Computed values

Calculations on monoclinic Zn4SeTe2S (space group Cm) (uniaxial strain ∥ [001]: +1.6%, transverse dimensions constant) with DSH yield a calculated band gap of 2.05 eV.
With PBEsol, we obtain for hexagonal FeIr3 (space group P63/mmc) (remark: not the ground state) a volume of 13.4 Å³/atom.
With AM05, we obtain for FePt5 (space group P4/mmm) (spins parallel) a volume of 14.4 Å³/atom.
With MACE-MPA-0 (machine-learned potential), we obtain for trigonal Ta2Os (space group P-3m1) a volume of 16.7 Å³/atom.
With PBEsol, we obtain for monoclinic Co2Pt2Cu3 (space group C2/m) (biaxial ε_∥ = +0.75%, (001) plane) a volume of 12.5 Å³/atom.
With PBEsol, we obtain for CoPt2Cu3 (space group Pmmm) (+1.5% biaxial strain in the (001) plane, other dimensions held) a magnetic moment of 0.40 μB/atom.
Calculations on orthorhombic BaCr2O5 (space group Pmmn) (under uniaxial strain of +4.5% in the [001] direction) with MACE-MPA-0 (machine-learned potential) (remark: doubtful: this method may have relaxed the cell to another structure than the given one) yield an energy relative to the unstrained cell of 1.262 meV/atom and a uniaxial stress, positive in tension of 0.788 GPa.
Calculations on rhombohedral HgPtF6 (space group R-3) with MACE-MPA-0 (machine-learned potential) yield an elastic constant C44 of 21.52 GPa, a Poisson's ratio (Hill average) of 0.332, a longitudinal speed of sound in a polycrystal of 2.575 km/s, a transverse speed of sound in a polycrystal of 1.292 km/s and an elastic Debye temperature of 174.6 K.
With LDA, we obtain for Sc3PtAu2 (space group P4/mmm) a volume of 17.8 Å³/atom.
With r2SCAN, we obtain for rhombohedral Hf2Zr2N3 (space group R3m) (under uniaxial strain of +0.8% in the [0001] direction) a density of states within about 0.2 eV of the Fermi level of 0.631 states/eV per atom, an energy relative to the unstrained cell of 0.881 meV/atom and a uniaxial stress, positive in tension of 2.673 GPa.
With TASK, we obtain for trigonal HgZn3S3Te (space group P3m1) an electron effective mass of 0.20 m_e.
With r2SCAN, we obtain for rhombohedral TiNb3Co7Cu (space group R3m) (uniaxial strain ∥ [11-20]: -4.5%, transverse dimensions constant) (remark: doubtful) an energy relative to the unstrained cell of 35.44 meV/atom.
With r2SCAN, we obtain for monoclinic Bi2AlS4Cl (space group C2/m) a formation energy of -0.81 eV/atom.
Calculations on monoclinic CoGeF4 (space group C2/c) with HSE06 yield an electron effective mass of 1.18 m_e.
Calculations on Cu4Si (space group I4/m) with r2SCAN yield a formation energy of -0.05 eV/atom.
Calculations on tetragonal ordered AlAs0.75Sb0.25 (space group P-4m2) with PET-OMAD-S (machine-learned potential) yield an elastic constant C44 of 43.86 GPa, a Poisson's ratio (Hill average) of 0.270, a Vickers hardness (empirical estimate) of 5.023 GPa, a longitudinal speed of sound in a polycrystal of 5.224 km/s, a transverse speed of sound in a polycrystal of 2.931 km/s and an elastic Debye temperature of 335.0 K.
With r²SCAN0, we obtain for orthorhombic Cu2ZnGeS2Se2 (space group Fmm2) a calculated smallest direct gap of 2.181 eV. When Cu2ZnGeS2Se2 (alloy, I-4) is measured, the band gap is 1.69 eV (film, external quantum efficiency edge).
Calculations on orthorhombic PbNa2GeO4 (space group I222) with PBEsol yield a formation energy of -1.60 eV/atom.
With HISS, we obtain for orthorhombic SrRu2Ga5 (space group Immm) a calculated band gap of 0.00 eV.
With r2SCAN, we obtain for rhombohedral Pb4Si3 (space group R3m) a density of 6.926 g/cm³, a mean distance to the nearest neighbour of 2.688 Å, a lattice constant a of 4.236 Å, a lattice constant c of 84.51 Å and a mean distance from the Pb site to its 4 nearest neighbours of 2.907 Å.
With B3PW91, we obtain for quadruple perovskite SrCu3Sn4O12 a largest spin moment on one atom of 0.696 μB.
With HSE06+D3, we obtain for Sr2TeI2 (space group R-3m) a density of 4.311 g/cm³, a mean distance to the nearest neighbour of 3.292 Å, a lattice constant a of 4.753 Å, a lattice constant c of 32.88 Å and a mean distance from the I site to its 3 nearest neighbours of 3.277 Å.
With HSE06+D3, we obtain for triclinic C16H8N2 (space group P-1) a calculated band gap of 2.18 eV.
Calculations on HfPtS3Te (space group P3m1) with TPSS yield an onset of strong absorption (10 per μm) of 1.306 eV, a reflectance at 589 nm of 37.18 %, a refractive index at 589 nm of 3.490, an extinction coefficient at 589 nm of 1.436, a refractive index at 193 nm of 1.915 and an extinction coefficient at 193 nm of 2.023.